We ran r²SCAN+rVV10 on a 2D form of MgSnGe$_2$O$_6$ in #146 (1 layer thick) (remark: doubtful) and found that its E$_{vac}$ − E$_{VBM}$ is 6.22 eV.
We ran MACE-MPA-0+D3(BJ) (machine-learned potential) on InGeTe in R-3m and found that its V/N is 31.2 A^3/atom.
We ran HSE06 on SnZnSeTe in P63mc and found that its calculated minimum direct band gap is 1.327 eV.
We ran LDA on Au substituting for Zn in MgHg2ZnS4 in R3m (1 in 4) (remark: doubtful: it includes the strain energy of another functional's geometry) and found that its substitution energy is 2.45 eV.
We ran HSE06 on Sc$_\text{Nb}$ (next to 3 In, 12 Mn and 1 Nb) in Nb$_3$Mn$_7$FeIn in #156 (on 1 of 9 sublattice sites) (remark: doubtful: the cells may differ in a second way, such as a distortion that only some of them made, so their differences needn't come from the stated change) and found that its average DOS within approximately ±0.4 eV of the Fermi level is 0.646 states/eV per atom.
We ran r²SCAN+SOC on the (110) surface of Ti5Mo in P-1 (5.3 Å film) and found that its average DOS within approximately ±0.2 eV of the Fermi level is 1.266 states/eV per atom.
We ran r2SCAN on a neutral Co vacancy in MnCoZn2 in P4mm (32-atom cell) and found that its average outward movement of the atoms coordinating the defect site is -0.010 Å and its maximum change in position of a host atom is 0.197 Å.
We ran r2SCAN on Zr substituting for Ta (site 5 of 5) in Ta5C2N3 in Cm (1 in 15) and found that its average DOS within approximately ±0.4 eV of the Fermi level is 0.459 states/eV per atom.
When a neutral Pd vacancy in PdBiS in P213 (24-atom cell, from the pure elements) is calculated with PET-OMAD-S (machine-learned potential), the defect formation enthalpy ΔH$_f$ is 1.20 eV.
We ran HSE06 on Zn2SiGeP4 in I-4 and found that its V/N is 19.6 A^3/atom.
We ran r2SCAN on BaAgBi in #187 and found that its calculated energy band gap is 0.00 eV.
When a neutral O vacancy (site 5 of 5) in V2O5 in Cc (28-atom cell) is calculated with PBEsol+DMFT, the maximum PM-phase persistent d-shell moment is 0.850 μ_B and the instantaneous d-shell moment (maximum over sites) is 1.607 μ_B.
We ran HSE12 on the (110) surface plane of Ba$_4$SbBr$_5$ in #12 (9.5 Å slab) and found that its E$_{vac}$ − E$_{VBM}$ is 4.34 eV.
We ran SevenNet-l3i5 (machine-learned potential) on Y$_\text{Sc}$ in ScAu in #221 (on 1 of 16 sublattice sites) and found that its substitution energy is -0.08 eV.
We ran PBEsol on Y$_\text{Sr}$ in SrGd$_2$O$_4$ in #227 (on 1 of 4 sublattice sites) (remark: doubtful) and found that its net μ$_{spin}$ per cell is 55.45 μ_B and its maximum spin magnetic moment on a single atom is 6.787 μ_B.
When the (110) surface plane of PtPdTe$_4$ in #12 (7.9 Å slab) is calculated with r²SCAN+D3(BJ), the average DOS within approximately ±0.2 eV of the Fermi level is 0.367 states/eV per atom.
We ran r2SCAN on the (010) surface plane of Sr$_3$As$_2$ (strontium arsenide) in #71 (11.9 Å slab) and found that its E$_{vac}$ − E$_{VBM}$ is 3.09 eV.
When P$_\text{B}$ in Ba$_2$Pd$_6$BAs in #166 (on 1 of 4 sublattice sites) is calculated with r²SCAN+D3(BJ)-ATM (remark: doubtful: it includes the strain energy of another functional's geometry), the substitution energy is -1.29 eV.
We ran PBEsol on Zr5AlPb2 in I4/mcm and found that its compression modulus is 110 GPa.
When Cr$_\text{Ag}$ in AgNCO in #63 (25% Cr substitution) is calculated with HSE06+D3(BJ) (remark: doubtful: the moment doesn't fit the electron count, so bands are partly filled on this k-mesh), the calculated widest DOS gap near the Fermi level E$_F$ is 1.439 eV, the calculated HOMO-LUMO gap is 0.000 eV, the net μ$_{spin}$ per cell is 3.833 μ_B and the maximum spin magnetic moment on a single atom is 3.346 μ_B. Experiment gives undoped AgNCO (Cmcm) an optical gap of 4.0 eV (optical).
We ran N12 on Sb substituting for Zn (site 1 of 2) in CdZn3S4 in P-4m2 (1 in 12) (remark: doubtful: it includes the strain energy of another functional's geometry) and found that its substitution energy is 3.56 eV.
When Co3Ni in R-3m is calculated with HSE06, the average DOS within approximately ±0.2 eV of the Fermi level is 0.421 states/eV per atom, the spin polarization P close to the Fermi level is -51.93 % and the maximum spin magnetic moment on a single atom is 2.097 μ_B.
We ran LDA on Sc$_4$Sb$_3$AsO$_{12}$ in #160 and found that its calculated energy band gap is 3.51 eV.
When Ti$_\text{Cd}$ in NaCl-type cadmium sulfide (on 1 of 27 sublattice sites) is calculated with PBEsol+DMFT, the maximum PM-phase persistent d-shell moment is 0.997 μ_B and the instantaneous d-shell moment (maximum over sites) is 1.435 μ_B.